DFT results

ordered Cd0.75Zn0.25O (P-43m, no. 215) was studied in B3LYP, where its calculated energy band gap equals 1.55 eV. When Cd0.75Zn0.25O (alloy, Fm-3m) is measured, the optical gap is 2.8 eV.

SnTiO4 (I41/amd, no. 141) was studied in BLYP, where its calculated energy band gap equals 1.99 eV.